Computed values

Al (aluminium) (at p = 9 GPa) was studied in EAM (force field), where its cell volume per atom equals 15.1 Å³/atom. Experimentally, Al (Fm-3m) at ambient pressure has a volume of 16.60 Å³/atom (diffraction).